Simulation summary

Crystal & Symmetry & Case & Theory & Average volume per atom [Å³/atom] & experimental value \\
\hline
Mg$_{2}$CoSn & P6$_{3}$/mmc & - & MACE-MPA-0 (machine-learned potential) & 18.1 & - \\
Ga4N3As & P3m1 & - & PET-OMAD-S (machine-learned potential) & 13.7 & - \\
Mg2LaZn2 & I4/mmm & -1% biaxial strain in the (110) plane & r2SCAN+SOC & 22.7 & - \\
CsCl-type RhIn & - & - & DFT (r2SCAN) & 16.4 & volume = 16.32 Å³/atom (diffraction) \\